formula & symmetry & system & experimental value & functional & remark & ω$_{max}$(Γ) [1/cm] \\
\hline
germanium ditelluride (GeTe$_{2}$) & Pbcn, no. 60 & shear strain of +2.25% between the [100] and [001] directions & - & r²SCAN & without LO-TO splitting & 163 \\
Mg3Cd3Se5Te & P3m1 & -0.8% uniaxial strain along [0001] & - & r²SCAN & without LO-TO splitting & 313 \\
lithium peroxide (LiO) & P4$_{2}$/mnm, no. 136 & +1.6% strain applied along the [100] axis & unstrained LiO (P63/mmc): highest zone-centre phonon 790 cm⁻¹ (powder, Raman) & BLYP & without LO-TO splitting & 811 \\
KMgRhH$_{6}$ & F-43m, no. 216 & - & - & MACE-MPA-0 (machine-learned potential) & without LO-TO splitting & 1866 \\
Ga$_{2}$AlBAs$_{4}$ & R3m, no. 160 & - & - & PET-MAD-S 1.6 (machine-learned potential) & without LO-TO splitting & 627 \\
Ir$_{3}$In$_{2}$Al & P4/mmm, no. 123 & - & - & PET-OMat-S (machine-learned potential) & without LO-TO splitting & 344 \\
Si$_{7}$C & Pmm2, no. 25 & +2.4% strain applied along the [010] axis & - & GGA-PBEsol & without LO-TO splitting & 680 \\
CdBeSeTe & P3m1 & - & - & r²SCAN & without LO-TO splitting & 533 \\
HZO (HfZrO$_{4}$) & P-42$_{1}$m, no. 113 & - & - & GGA-PBEsol & without LO-TO splitting & 778 \\
L12 MnPd3 & Pm-3m & - & - & PET-OMat-S (machine-learned potential) & without LO-TO splitting & 209 \\
L12 Au$_{3}$Cu & - & shear strain of +1.2% between the [110] and [001] directions & - & EAM (force field) & without LO-TO splitting & 173 \\
AgSr$_{2}$LaSe$_{4}$ & P2/m, no. 10 & - & - & r²SCAN & without LO-TO splitting & 175 \\
dicesium plutonium hexachloride (Cs$_{2}$PuCl$_{6}$) & P-3m1, no. 164 & (11-20) biaxial strain, ε = +0.8% & - & r²SCAN & doubtful; without LO-TO splitting & 402 \\
YAl$_{3}$O$_{6}$ & R3, no. 146 & +2.25% strain along [0001], no Poisson relaxation & - & r²SCAN & without LO-TO splitting & 746 \\
zinc-blende GaSb & F-43m & +2% biaxial strain in the (001) plane, other dimensions held & unstrained GaSb (zinc blende, F-43m): highest zone-centre phonon 225.6 cm⁻¹ (Raman scattering) & PET-OMat-S (machine-learned potential) & without LO-TO splitting & 200 \\
Au2WS4 & I-42m & - & - & optB88-vdW & without LO-TO splitting & 417 \\